Relaxed structures from a DFT study of Se on O's site in MgAl2O4 (Fd-3m)

They can include metastable forms and reference structures, such as a clean host or a free molecule. Learned potentials proposed many of the starting structures, and made any amorphous part.

A periodic cell (Al52Mg26O103Se, charge +4), relaxed in r2SCAN with forces of up to 0.13 eV/Å left:
182
Lattice="12.1271 4.0424 0 4.0424 0 12.1271 0 -12.1271 4.0424" pbc="T T T"
Mg 0.292 0.079 0.172
Mg 9.095 1.011 1.01
O 1.897 -2.126 1.887
O 10.02 -2.14 1.923
O 12.209 0.135 1.868
O 4.152 0.159 1.918
Al 2.013 -4.023 1.992
Al 8.094 -2.021 2.036
Al 6.105 -0.023 2.008
Al 12.125 1.989 2.042
O 3.908 -4.148 2.117
O 6.18 -1.909 2.122
O 7.996 -0.116 2.126
O 10.221 2.159 2.133
Mg 7.032 -5.037 3.019
Mg 3.01 -0.982 3.007
Mg 11.091 -0.965 3.016
O 6.167 -8.205 3.922
O 3.9 -5.931 3.938
O 2.099 -4.114 3.911
Al 12.135 -3.897 3.942
O 7.973 -1.903 3.933
O 6.176 -0.095 3.908
O 12.019 2.166 3.928
Al 8.053 -8.095 4.015
Al 2.025 -5.974 3.999
O 10.279 -4.159 3.96
Al 4.033 -4.004 4.022
Al 6.057 -2.007 4.034
Al 8.083 0.01 4.035
O 10.151 -7.943 4.145
O 8.174 -6.186 4.118
Al 10.003 -6.027 4.054
O 12.165 -5.957 4.087
O 5.935 -3.916 4.143
O 4.135 -2.099 4.133
O 8.2 1.93 4.143
Al 10.093 2.036 4.053
O 4.146 -10.191 4.186
O 1.903 -7.904 4.163
O 12.215 -2.092 4.192
O 9.997 0.136 4.153
Mg 5.058 -7.059 5.003
Mg 5.045 0.991 5.028
Mg 13.137 1.053 5.047
Mg 9.078 -3.018 5.053
Se 12.764 -5.961 5.828
O 6.039 -10.206 5.941
O 8.205 -7.977 5.903
O 9.935 -6.161 5.936
O 12.317 -4.109 5.944
O 4.137 -3.903 5.931
O 5.936 -2.112 5.945
O 8.177 0.125 5.944
O 9.975 1.948 5.946
Al 4.252 -10.115 6.04
Al 2.125 -7.829 6.035
O 1.868 -6.07 5.956
Al 6.046 -4.024 6.047
Al 4.038 -2.007 6.043
O 3.891 -8.252 6.117
O 12.053 -8.199 6.144
Al 10.069 -8.084 6.083
Al 8.034 -6.056 6.06
O 10.234 -1.908 6.149
Al 12.096 -1.821 6.06
Al 10.063 0.045 6.059
Al 14.141 4.027 6.125
O 6.15 -5.96 6.156
O 7.959 -4.153 6.162
O 2.118 -1.89 6.172
O 3.913 -0.094 6.174
O 11.982 -0.024 6.164
Mg 7.12 -9.072 7.074
Mg 3.054 -4.979 7.082
Mg 7.061 -1.001 7.065
Mg 10.911 -5.128 7.237
O 3.853 -10.02 7.883
O 2.098 -8.257 7.874
O 12.01 -1.919 7.918
O 10.235 -8.138 7.965
O 7.962 -5.963 7.965
O 6.147 -4.161 7.959
O 3.913 -1.909 7.985
O 10.193 -0.116 7.952
Al 4.055 -8.079 8.072
Al 12.132 -8.089 8.125
O 4.109 -6.203 8.148
Al 6.045 -6.063 8.066
Al 8.043 -4.026 8.09
Al 10.079 -2.008 8.082
Al 4.037 -0.028 8.066
Al 12.085 0.022 8.088
Al 14.11 1.992 8.053
O 1.91 -11.947 8.197
O 5.923 -7.996 8.155
O 9.951 -3.897 8.223
O 8.175 -2.118 8.187
O 5.919 0.098 8.216
O 13.988 0.091 8.158
O 12.192 1.914 8.169
O 12.284 -6.128 8.253
Al 2.058 -10.09 8.351
Mg 9.061 -7.074 9.126
Mg 5.059 -3.029 9.091
Mg 13.1 -3.035 9.076
Mg 9.091 1.019 9.073
O 4.112 -8.004 9.947
O 13.944 1.819 9.911
O 12.244 -7.955 10.013
O 5.913 -6.188 9.966
O 8.171 -3.927 10
O 9.993 -2.125 9.995
O 12.183 0.079 9.973
Al 8.066 -10.093 10.09
Al 6.044 -8.094 10.09
O 14.046 -6.167 10.121
Al 4.015 -6.067 10.082
Al 10.082 -4.024 10.132
Al 8.096 -2.016 10.099
Al 6.125 -0.001 10.087
Al 14.095 -0.049 10.069
Al 12.079 2.003 10.067
O 6.143 -10.004 10.194
O 7.937 -8.193 10.21
Al 12.097 -6.054 10.198
O 10.211 -5.947 10.214
O 12.018 -4.155 10.231
O 3.899 -4.149 10.185
O 6.184 -1.902 10.209
O 14.236 -1.937 10.195
O 7.991 -0.093 10.218
O 4.146 0.128 10.164
O 10.2 2.138 10.204
Mg 14.954 2.897 10.938
Mg 11.085 -9.074 11.12
Mg 7.042 -5.059 11.094
Mg 11.102 -1.026 11.135
Mg 3.06 -9.058 11.171
O 7.953 -9.997 12.003
O 6.131 -8.208 11.996
O 3.915 -5.957 11.988
O 10.21 -4.149 12.027
O 7.99 -1.901 12.02
O 6.197 -0.105 12.013
O 14.247 -0.102 11.992
O 12.046 2.139 11.988
Al 6.072 -10.113 12.099
O 14.259 -8.204 12.069
Al 8.056 -8.081 12.125
Al 10.071 -6.053 12.144
O 11.999 -5.947 12.058
Al 4.017 -4.042 12.086
Al 12.116 -4.033 12.148
Al 6.12 -2.045 12.106
Al 14.14 -2.021 12.124
Al 8.083 0.012 12.131
Al 10.135 2.015 12.091
O 4.141 -10.253 12.232
O 9.968 -7.96 12.237
O 8.159 -6.169 12.232
O 5.912 -3.912 12.203
O 4.125 -1.993 12.2
O 9.994 0.127 12.241
O 14.044 -3.942 12.267
O 12.244 -2.138 12.255
Mg 5.06 -7.047 13.097
Mg 9.093 -3.031 13.144
Mg 13.141 -7.046 13.163
O 5.944 -10.211 14.03
Al 4.079 -10.088 14.04
O 8.161 -7.968 14.039
O 9.964 -6.172 14.047
Al 10.08 -8.076 14.135
Al 8.063 -6.058 14.137
Al 14.139 -4.024 14.145
O 12.256 -3.943 14.068
O 3.97 -8.212 14.263
O 12.028 -8.192 14.257
O 14.34 -5.955 14.326
O 6.132 -5.929 14.251
Mg 7.065 -9.093 15.164

A periodic cell (Al24Mg12O47Se, charge +4), relaxed in r2SCAN with forces of up to 0.12 eV/Å left:
84
Lattice="-8.0847 -4.0424 4.0424 -4.0424 4.0424 8.0847 -4.0424 8.0847 -4.0424" pbc="T T T"
Al -4.034 5.999 -2
O -5.894 6.262 -1.916
O -4.099 6.259 -0.135
O -5.891 8.041 -0.121
Al -2.079 2.089 -0.009
Al -7.95 4.092 0.022
Al -5.987 6.112 -0.007
O -3.923 1.87 0.129
O -10.087 4.065 0.112
O -6.103 4.219 0.12
O -7.922 6.003 0.157
Mg -7.079 1.034 1.028
Mg -7.07 9.13 1.027
Se -10.307 4.694 1.84
O -3.955 0.09 1.914
O -10.25 1.856 1.9
O -2.149 1.899 1.921
O -7.896 4.236 1.931
O -6.033 6.013 1.912
Al -4.05 2.022 2.038
Al -5.976 4.057 2.035
Al -7.805 6.139 2.032
O -8.241 -0.087 2.088
Al -2.14 0.046 2.055
O -5.954 2.157 2.117
O -4.127 3.924 2.135
O -12.039 4.065 2.062
O -8.295 7.94 2.087
Mg -5.083 -1.03 3.053
Mg -9.086 2.973 3.066
Mg -4.992 7.095 3.118
O -8.303 6.167 3.847
O -8.264 -1.861 3.886
O -10.063 -0.088 3.908
O -5.954 3.95 3.936
O -10.062 7.937 3.855
Al -8.124 -0.011 4.026
Al -6.107 2.024 3.981
O -4.183 2.132 3.964
Al -4.054 4.034 4.033
Al -8.137 8.104 4.013
Mg -8.034 -3.7 4.115
O -8.009 1.882 4.141
O -6.26 8.192 4.096
O -8.014 10.129 4.135
O -6.207 0.082 4.152
Al -12.127 4.092 4.197
O -11.992 6.002 4.227
O -10.218 4.234 4.254
Al -10.117 6.137 4.343
Mg -7.121 5.05 5.029
Mg -11.122 1.034 5.071
Mg -11.124 9.13 5.08
O -7.998 0.082 5.942
O -6.289 1.904 5.861
O -8.054 8.191 5.89
Al -6.144 0.134 6.006
Al -8.169 2.025 6.043
O -12.031 4.219 6.046
O -3.939 4.153 6.109
O -10.238 6.013 6.114
O -6.011 6.187 6.138
Al -6.097 8.059 6.052
O -10.033 2.156 6.197
O -8.214 3.95 6.196
Al -10.115 4.056 6.173
Al -12.156 6.112 6.162
O -14.066 6.263 6.257
O -12.272 8.041 6.26
Mg -5.241 2.906 6.909
Mg -9.096 -1.031 7.067
Mg -9.033 7.095 7.158
O -8.185 2.131 7.967
O -10.015 3.924 8.023
Al -10.111 2.023 8.1
Al -8.117 4.033 8.096
Al -14.149 6.001 8.117
O -12.284 6.26 8.051
O -10.235 0.09 8.195
O -12.02 1.871 8.227
O -6.041 4.153 8.211
Al -10.095 0.045 10.009
O -10.229 1.899 10.002
Al -12.159 2.09 10.071

A periodic cell (Al52Mg26O103Se, charge +4), relaxed in r2SCAN with forces of up to 0.15 eV/Å left:
182
Lattice="12.1271 4.0424 0 4.0424 0 12.1271 0 -12.1271 4.0424" pbc="T T T"
Mg 9.139 1.024 1.022
O 1.929 -2.18 1.921
O 10.009 -2.119 1.905
O 4.254 0.142 1.928
O 12.223 0.1 1.88
Al 2.038 -4.079 2.029
Al 8.112 -2.023 2.031
Al 6.177 -0.016 2.033
O 3.933 -4.158 2.133
O 6.196 -1.894 2.131
O 8.034 -0.102 2.137
Al 12.163 1.934 2.05
O 10.303 2.224 2.113
Mg 7.071 -5.051 3.025
Mg 11.12 -1.032 3.04
Mg 3.085 -1.066 3.088
O 6.183 -8.209 3.936
O 3.917 -5.951 3.946
O 11.999 -5.908 3.907
O 2.124 -4.137 3.929
O 10.218 -4.116 3.936
O 7.989 -1.892 3.936
O 6.204 -0.087 3.925
O 12.067 2.193 3.918
Al 8.079 -8.08 4
Al 2.016 -6.033 4.032
Al 10.077 -5.973 4.024
Al 4.057 -4.044 4.047
Al 12.135 -4.033 4.05
Al 8.121 0.011 4.043
Mg 0.061 -11.81 4.092
O 10.158 -7.981 4.14
O 8.219 -6.193 4.131
Al 6.092 -2.021 4.051
O 10.036 0.143 4.137
O 8.244 1.941 4.135
Al 10.13 2.032 4.056
O 4.181 -10.227 4.209
O 1.924 -7.982 4.195
O 5.967 -3.932 4.155
O 4.185 -2.134 4.174
O 12.248 -2.135 4.164
O 1.923 0.145 4.257
Mg 5.044 -7.08 5.031
Mg 5.053 0.983 5.05
Mg 9.08 -3.021 5.06
Mg 13.138 1.001 5.072
Se 1.826 -11.483 5.863
O 6.101 -10.198 5.946
O 8.205 -7.972 5.908
O 10.003 -6.173 5.941
O 8.209 0.134 5.936
O 10.012 1.942 5.94
O 1.91 -6.106 5.962
O 4.163 -3.92 5.955
O 12.268 -3.941 5.97
O 5.966 -2.123 5.961
Al 4.332 -10.075 6.072
O 3.856 -8.283 6.136
O 12.235 -8.079 6.091
Al 10.013 -8.04 6.08
Al 2.001 -7.896 6.053
Al 8.066 -6.042 6.055
Al 6.065 -4.038 6.062
Al 4.064 -2.025 6.076
Al 12.089 -1.996 6.059
Al 10.105 0.015 6.063
O 6.162 -5.97 6.16
O 7.972 -4.159 6.174
O 2.133 -1.909 6.182
O 10.199 -1.905 6.17
O 3.921 -0.101 6.198
O 11.996 -0.108 6.165
Al 14.149 4.022 6.172
Mg 7.098 -1.002 7.045
Mg 7.141 -9.055 7.1
Mg 11.124 -5.053 7.09
Mg 3.057 -5.014 7.073
O 3.846 -10.056 7.892
O 2.089 -8.283 7.904
O 10.284 -8.139 7.937
O 7.965 -5.982 7.964
O 6.167 -4.167 7.977
O 3.931 -1.914 8.003
O 11.996 -1.928 7.96
O 10.191 -0.118 7.969
Al 4.033 -8.085 8.078
Al 6.053 -6.072 8.066
Al 8.073 -4.051 8.09
Al 10.085 -2.025 8.083
Al 4.029 -0.021 8.088
Al 12.1 -0.02 8.07
Al 14.121 1.966 8.055
Al 12.129 -8.073 8.241
O 5.913 -8.011 8.155
O 4.12 -6.212 8.162
O 12.288 -6.176 8.23
O 9.977 -3.939 8.207
O 8.164 -2.12 8.22
O 5.935 0.094 8.183
O 14.01 0.072 8.16
O 12.207 1.884 8.164
Al 2.027 -10.072 8.383
Mg 9.093 -7.065 9.109
Mg 5.087 -3.027 9.105
Mg 13.107 -3.04 9.084
Mg 9.091 1.014 9.086
O 13.953 1.805 9.904
O 4.116 -8.019 9.956
O 5.924 -6.205 9.967
O 8.16 -3.923 10.014
O 9.97 -2.125 10.01
Al 6.095 0.031 9.995
O 12.205 0.072 9.968
Al 8.092 -10.095 10.096
Al 6.053 -8.103 10.089
O 12.235 -7.961 10.074
Al 4.027 -6.079 10.087
Al 10.088 -4.04 10.119
Al 8.091 -2.025 10.114
Al 14.111 -0.06 10.064
O 4.159 0.089 10.15
Al 12.094 1.987 10.059
O 6.159 -10.005 10.195
O 7.961 -8.196 10.204
O 14.036 -6.164 10.152
O 10.206 -5.954 10.23
Al 12.087 -6.045 10.199
O 12.011 -4.156 10.227
O 3.925 -4.144 10.199
O 14.251 -1.935 10.196
O 10.213 2.118 10.22
O 6.16 -1.83 10.294
O 7.941 -0.067 10.284
Mg 15.005 2.797 10.957
Mg 7.06 -5.098 11.1
Mg 11.142 -1.045 11.106
Mg 3.063 -9.059 11.206
Mg 11.083 -9.096 11.159
O 7.96 -10.006 12.008
O 6.145 -8.206 11.999
O 3.928 -5.969 11.99
O 10.201 -4.144 12.021
O 14.269 -0.094 11.992
O 12.082 2.143 11.993
Al 6.064 -10.095 12.101
O 14.263 -8.223 12.082
Al 8.068 -8.088 12.135
O 11.986 -5.94 12.058
Al 4.029 -4.087 12.098
Al 14.142 -2.027 12.125
O 7.963 -1.859 12.062
Al 8.243 0.002 12.131
Al 10.193 2.027 12.1
O 8.172 -6.183 12.249
Al 10.078 -6.055 12.154
Al 12.116 -4.03 12.151
O 5.93 -3.947 12.215
Al 6.099 -2.112 12.156
O 12.245 -2.129 12.246
O 4.171 -1.989 12.25
O 6.099 -0.001 12.236
O 10.075 0.124 12.239
O 4.151 -10.255 12.269
O 9.973 -7.972 12.251
O 14.031 -3.921 12.251
Mg 5.062 -7.059 13.126
Mg 13.125 -7.053 13.148
Mg 9.112 -3.036 13.161
O 5.952 -10.231 14.04
Al 4.037 -10.022 14.12
Al 10.087 -8.086 14.144
O 8.175 -7.992 14.054
O 9.981 -6.183 14.059
Al 14.144 -4.01 14.146
O 12.239 -3.919 14.055
O 12.027 -8.208 14.25
Al 8.08 -6.078 14.16
O 14.259 -5.926 14.249
O 3.942 -8.163 14.253
O 6.164 -5.955 14.264
Mg 7.072 -9.112 15.186

A periodic cell (Al24Mg12O47Se, charge +4), relaxed in r2SCAN with forces of up to 0.14 eV/Å left:
84
Lattice="-8.0847 -4.0424 4.0424 -4.0424 4.0424 8.0847 -4.0424 8.0847 -4.0424" pbc="T T T"
Al -2.011 3.994 -1.99
Al -4.057 6.002 -1.931
O -5.955 6.119 -1.879
Al -6.082 8.052 -1.938
O -4.107 6.156 -0.069
O -5.927 7.982 -0.055
Al -2.115 2.022 0.049
Al -5.984 6.069 0.015
O -3.924 1.876 0.127
Al -7.987 4.103 0.051
O -10.021 4.274 0.105
O -6.134 4.165 0.162
O -7.866 6.011 0.155
Mg -12.045 4.067 0.303
Mg -7.059 1.034 1.033
Mg -7.03 9.139 1.031
Se -10.499 5.742 1.109
O -3.895 0.097 1.9
O -10.232 1.862 1.911
O -2.112 1.888 1.921
O -7.981 4.261 1.942
O -6.036 5.965 1.947
Al -5.985 4.058 2.033
Al -7.803 6.126 2.037
O -8.176 -0.14 2.147
Al -4.022 2.007 2.053
O -5.937 2.173 2.119
O -4.099 3.911 2.129
O -8.248 7.964 2.1
O -12.286 3.837 2.178
Mg -9.148 3.097 3.002
Mg -4.999 -0.984 3.055
Mg -4.952 7.076 3.063
O -10.042 7.927 3.826
O -5.918 3.979 3.947
O -8.285 6.172 3.855
O -9.934 -0.175 3.964
Al -8.061 0.112 4.012
Al -6.092 2.092 3.965
O -4.149 2.159 3.979
Al -4.003 4.04 3.993
Al -8.124 8.08 4.041
O -7.898 -1.953 4.08
O -6.158 0.219 4.089
O -8.032 1.963 4.117
Al -12.113 4.064 4.063
O -6.211 8.119 4.147
O -7.992 10.086 4.122
O -10.217 4.226 4.182
O -12.001 6.004 4.205
Al -10.129 6.087 4.279
Mg -7.077 5.094 5.049
Mg -11.068 0.994 5.069
Mg -11.132 9.087 5.062
O -6.284 1.961 5.844
O -7.911 0.058 5.903
O -7.987 8.154 5.929
Al -6.05 0.214 5.996
Al -8.144 2.086 6.023
O -12.013 4.212 5.999
Al -10.118 4.059 6.115
O -10.23 6.003 6.072
Al -12.144 6.096 6.137
O -9.996 2.146 6.183
O -8.196 3.98 6.189
O -3.862 4.19 6.169
O -5.865 6.126 6.26
O -14.064 6.261 6.3
O -12.257 8.012 6.261
Mg -5.206 2.972 6.839
Mg -9.068 -1.018 7.056
Mg -9.07 7.09 7.154
O -8.157 2.136 7.942
O -10.003 3.929 8
Al -10.066 2.03 8.082
Al -8.106 4.031 8.098
Al -14.122 5.902 8.135
O -12.301 6.249 8.07
O -10.198 0.097 8.205
O -11.981 1.869 8.216
O -6.004 4.152 8.201
Al -10.055 0.055 10.042
O -10.163 1.932 9.988
Al -12.055 2.046 10.042

A periodic cell (Al52Mg26O103Se, charge +4), relaxed in r2SCAN:
182
Lattice="12.1271 4.0424 0 4.0424 0 12.1271 0 -12.1271 4.0424" pbc="T T T"
Mg 9.082 0.993 0.999
O 10.014 -2.155 1.922
O 1.864 -2.117 1.869
O 12.193 0.131 1.856
O 4.137 0.202 1.885
Al 1.995 -4.034 2.004
Al 8.093 -2.043 2.031
Al 6.136 -0.026 2.01
O 3.896 -4.128 2.091
O 6.167 -1.91 2.106
O 8.002 -0.14 2.126
Al 12.066 1.981 2.087
O 10.163 2.109 2.154
Mg 7.027 -5.043 3.017
Mg 3.005 -0.985 2.995
Mg 11.078 -0.97 3.018
O 6.179 -8.195 3.912
O 3.907 -5.908 3.911
O 2.1 -4.093 3.894
O 7.96 -1.922 3.926
O 6.164 -0.101 3.897
Al 8.056 -8.092 4.009
Al 2.007 -5.956 3.997
O 10.283 -4.194 3.98
Al 4.03 -4 4.006
Al 12.149 -3.91 4.038
Al 6.051 -2.015 4.025
Al 8.079 -0.007 4.043
O 11.99 2.126 3.956
O 4.262 -10.181 4.138
O 10.133 -7.96 4.127
O 1.929 -7.841 4.135
O 8.162 -6.187 4.13
Al 9.971 -6.032 4.078
O 12.296 -5.99 4.087
O 5.932 -3.916 4.134
O 4.134 -2.096 4.115
O 1.894 0.147 4.135
Al 10.072 2.011 4.074
O 12.21 -2.068 4.156
O 9.975 0.109 4.166
O 8.176 1.904 4.16
Mg 12.166 -8.044 4.313
Mg 5.045 -7.045 4.99
Mg 9.073 -3.037 5.048
Mg 5.025 1 5.003
Se 1.66 -10.434 5.088
Mg 13.107 1.01 5.071
O 6.096 -10.213 5.934
O 8.202 -7.972 5.903
O 9.978 -6.174 5.942
O 1.889 -6.025 5.94
O 4.136 -3.897 5.92
O 12.311 -3.948 5.931
O 5.929 -2.114 5.934
O 8.16 0.109 5.948
Al 4.329 -10.058 6.035
Al 2.05 -7.787 6.036
Al 6.039 -4.026 6.044
Al 4.031 -2.01 6.028
O 9.955 1.913 5.965
O 3.865 -8.243 6.093
Al 10.048 -8.103 6.135
Al 8.043 -6.056 6.075
Al 12.074 -1.949 6.061
O 3.897 -0.093 6.149
Al 10.059 0.007 6.069
Al 14.111 4.023 6.082
O 11.932 -8.256 6.195
O 6.141 -5.957 6.154
O 7.949 -4.158 6.166
O 2.115 -1.901 6.161
O 10.188 -1.928 6.168
O 11.962 -0.093 6.17
Mg 7.141 -9.064 7.092
Mg 3.057 -4.977 7.073
Mg 11.104 -5.035 7.068
Mg 7.052 -1.013 7.05
O 3.833 -10.029 7.843
O 2.08 -8.277 7.847
O 10.179 -8.19 8.003
O 7.934 -5.967 7.97
O 6.134 -4.153 7.965
O 3.911 -1.897 7.986
O 11.984 -1.934 7.952
O 10.166 -0.134 7.972
Al 4.015 -0.013 8.016
Al 14.096 1.979 8.029
Al 4.021 -8.09 8.059
Al 12.098 -8.083 8.082
O 5.9 -8.006 8.141
O 4.095 -6.21 8.146
Al 6.025 -6.067 8.057
Al 8.046 -4.042 8.087
Al 10.066 -2.028 8.082
Al 12.075 -0.011 8.067
O 12.187 1.899 8.144
O 12.244 -6.158 8.189
O 9.955 -3.934 8.201
O 8.139 -2.12 8.216
O 5.903 0.103 8.188
O 13.986 0.08 8.151
Al 1.984 -10.117 8.269
Mg 9.06 -7.063 9.116
Mg 13.102 -3.059 9.06
Mg 5.054 -3.014 9.102
Mg 9.079 1.024 9.071
O 4.097 -8.016 9.937
O 13.934 1.804 9.89
O 12.224 -7.962 9.992
O 5.896 -6.199 9.955
O 8.136 -3.91 10.016
O 9.95 -2.129 10.012
Al 6.082 0.055 10.016
O 12.181 0.072 9.961
Al 12.079 1.996 10.035
Al 8.055 -10.109 10.095
Al 6.03 -8.099 10.077
O 14.025 -6.173 10.061
Al 4.003 -6.082 10.075
Al 12.074 -6.064 10.136
Al 10.075 -4.039 10.112
Al 8.067 -2.008 10.107
Al 14.085 -0.065 10.055
O 6.121 -10.006 10.19
O 7.925 -8.196 10.201
O 10.188 -5.944 10.219
O 3.895 -4.152 10.188
O 12.004 -4.16 10.215
O 14.229 -1.954 10.189
O 4.174 0.146 10.2
O 10.211 2.137 10.186
O 6.124 -1.811 10.296
O 7.933 -0.064 10.257
Mg 14.964 2.901 10.857
Mg 3.035 -9.086 11.142
Mg 11.077 -9.083 11.097
Mg 7.031 -5.096 11.084
Mg 11.133 -1.058 11.11
O 7.934 -9.997 12.003
O 6.12 -8.198 11.991
O 3.905 -5.976 11.988
O 11.994 -5.952 12.03
O 10.2 -4.143 12.018
O 14.232 -0.123 11.983
O 12.06 2.139 11.967
Al 6.055 -10.087 12.084
O 14.251 -8.206 12.053
Al 8.055 -8.078 12.112
Al 10.072 -6.056 12.128
Al 3.983 -4.079 12.09
Al 12.115 -4.055 12.135
Al 6.054 -2.146 12.136
Al 14.133 -2.049 12.121
O 7.898 -1.828 12.057
Al 8.192 0.04 12.12
Al 10.188 2.024 12.072
O 4.126 -10.252 12.247
O 9.967 -7.966 12.223
O 8.159 -6.17 12.222
O 5.89 -3.951 12.194
O 12.245 -2.162 12.25
O 4.116 -1.983 12.19
O 10.043 0.104 12.234
O 6.121 0.201 12.182
O 14.045 -3.967 12.27
Mg 5.041 -7.063 13.126
Mg 13.14 -7.034 13.146
Mg 9.077 -3.018 13.12
O 5.964 -10.19 14.018
O 8.173 -7.958 14.024
O 9.969 -6.168 14.029
Al 4.083 -10.073 14.077
Al 10.089 -8.071 14.118
Al 8.061 -6.045 14.123
O 12.261 -3.962 14.066
O 12.035 -8.192 14.243
O 6.134 -5.917 14.234
Al 14.157 -4.038 14.161
O 3.966 -8.217 14.305
O 14.344 -5.979 14.354
Mg 7.097 -9.052 15.17

A periodic cell (Al52Mg26O103Se, charge +3, atomic moments summing to 0.8 μB), relaxed in r2SCAN with forces of up to 0.16 eV/Å left:
182
Lattice="12.1271 4.0424 0 4.0424 0 12.1271 0 -12.1271 4.0424" pbc="T T T"
Mg 9.087 1 1.007
O 1.888 -2.111 1.876
O 10.021 -2.147 1.932
O 12.21 0.14 1.864
O 4.154 0.17 1.895
Al 2.015 -4.013 1.992
Al 8.098 -2.033 2.037
Al 6.108 -0.028 2.001
O 3.917 -4.131 2.105
O 6.18 -1.913 2.116
O 7.992 -0.128 2.124
Al 12.097 1.991 2.064
O 10.184 2.123 2.148
Mg 7.034 -5.041 3.026
Mg 3.008 -0.978 3
Mg 11.093 -0.956 3.017
O 6.166 -8.202 3.924
O 3.917 -5.912 3.917
O 2.117 -4.097 3.901
O 7.969 -1.911 3.933
O 6.167 -0.096 3.901
O 12.006 2.138 3.948
Al 8.054 -8.095 4.022
Al 2.02 -5.967 4.007
O 10.278 -4.19 3.979
Al 4.035 -4 4.015
Al 6.056 -2.008 4.034
Al 8.08 0.005 4.042
O 1.924 -7.862 4.132
O 8.169 -6.19 4.135
Al 9.982 -6.034 4.091
O 5.94 -3.912 4.141
Al 12.15 -3.904 4.06
O 4.141 -2.092 4.129
O 12.228 -2.056 4.139
O 1.902 0.169 4.148
Al 10.084 2.022 4.065
O 4.163 -10.191 4.159
O 10.158 -7.936 4.151
O 9.98 0.123 4.158
O 8.183 1.918 4.153
Mg 0.281 -12.031 4.318
O 12.354 -5.918 4.258
Mg 5.032 -7.054 5.009
Mg 5.031 1 5.017
Mg 9.086 -3.023 5.059
Mg 13.123 1.017 5.061
Se 1.515 -10.272 5.545
O 6.06 -10.204 5.931
O 8.213 -7.974 5.907
O 1.908 -6.065 5.942
O 4.143 -3.901 5.931
O 5.94 -2.113 5.944
O 8.165 0.12 5.949
Al 4.283 -10.077 6.034
Al 2.014 -7.87 6.047
O 9.983 -6.164 5.953
Al 6.05 -4.03 6.047
O 12.228 -3.831 5.957
Al 4.038 -2.008 6.04
O 9.969 1.925 5.959
O 3.88 -8.233 6.129
Al 10.074 -8.093 6.115
Al 8.05 -6.06 6.077
Al 12.089 -1.939 6.062
Al 10.07 0.017 6.066
Al 14.13 4.025 6.102
O 11.95 -8.235 6.194
O 6.15 -5.965 6.152
O 7.963 -4.165 6.156
O 2.118 -1.898 6.169
O 10.196 -1.894 6.162
O 3.909 -0.094 6.168
O 11.983 -0.08 6.17
Mg 7.129 -9.064 7.084
Mg 3.048 -4.99 7.071
Mg 11.109 -5.019 7.069
Mg 7.069 -1.014 7.07
O 3.826 -10.026 7.861
O 2.092 -8.237 7.914
O 10.195 -8.181 7.999
O 7.949 -5.976 7.964
O 6.156 -4.166 7.953
O 3.915 -1.907 7.984
O 11.999 -1.904 7.959
O 10.19 -0.117 7.965
Al 4.025 -8.067 8.062
Al 12.108 -8.082 8.093
Al 6.04 -6.065 8.064
Al 8.073 -4.05 8.079
Al 10.089 -2.024 8.076
Al 4.033 -0.025 8.059
Al 12.088 -0.001 8.075
Al 14.112 1.99 8.05
O 5.91 -8 8.153
O 4.113 -6.189 8.161
O 12.251 -6.146 8.204
O 9.985 -3.941 8.192
O 8.185 -2.142 8.184
O 5.918 0.098 8.204
O 14 0.092 8.167
O 12.2 1.907 8.165
Al 1.996 -10.079 8.315
Mg 9.072 -7.06 9.119
Mg 5.054 -3.046 9.078
Mg 13.099 -3.028 9.082
Mg 9.094 1.023 9.067
O 4.112 -8.003 9.948
O 13.954 1.831 9.917
O 12.238 -7.961 10
O 5.915 -6.189 9.968
O 8.187 -3.949 9.989
O 9.996 -2.147 9.99
O 12.192 0.087 9.98
Al 8.064 -10.102 10.094
Al 6.039 -8.093 10.088
O 14.033 -6.171 10.094
Al 4.018 -6.07 10.09
Al 10.099 -4.046 10.106
Al 8.101 -2.038 10.085
Al 6.122 -0.018 10.068
Al 14.099 -0.047 10.074
Al 12.089 2.003 10.059
O 6.135 -10.003 10.195
O 7.936 -8.191 10.207
Al 12.089 -6.066 10.163
O 10.213 -5.957 10.228
O 3.901 -4.15 10.195
O 12.028 -4.166 10.229
O 6.189 -1.928 10.185
O 14.24 -1.938 10.209
O 8 -0.108 10.198
O 4.157 0.139 10.16
O 10.208 2.142 10.199
Mg 14.978 2.916 10.938
Mg 11.088 -9.083 11.107
Mg 7.046 -5.063 11.093
Mg 11.112 -1.042 11.121
Mg 3.05 -9.068 11.15
O 6.199 -0.154 11.948
O 7.95 -9.992 12.004
O 6.13 -8.202 12.004
O 3.92 -5.962 12.001
O 10.226 -4.155 12.022
O 7.994 -1.913 12.006
O 14.247 -0.109 11.997
O 12.05 2.141 11.986
Al 6.073 -10.108 12.097
O 14.259 -8.202 12.06
Al 8.061 -8.074 12.118
Al 10.084 -6.056 12.139
O 12.013 -5.957 12.05
Al 12.129 -4.051 12.147
Al 4.016 -4.04 12.094
Al 6.11 -2.057 12.091
Al 14.149 -2.031 12.134
Al 8.098 -0.005 12.104
Al 10.15 2.016 12.08
O 4.14 -10.247 12.23
O 9.977 -7.966 12.233
O 8.171 -6.165 12.225
O 5.913 -3.912 12.197
O 4.119 -1.99 12.202
O 10.005 0.123 12.229
O 14.06 -3.957 12.285
O 12.251 -2.151 12.255
Mg 5.052 -7.057 13.138
Mg 9.105 -3.037 13.128
Mg 13.156 -7.043 13.168
O 5.959 -10.215 14.029
Al 4.096 -10.085 14.041
O 8.175 -7.958 14.029
O 9.977 -6.169 14.04
Al 10.087 -8.071 14.131
Al 8.067 -6.043 14.13
O 12.27 -3.958 14.075
O 6.151 -5.911 14.236
Al 14.166 -4.033 14.174
O 3.978 -8.236 14.319
O 12.034 -8.187 14.261
O 14.368 -5.981 14.369
Mg 7.07 -9.06 15.147
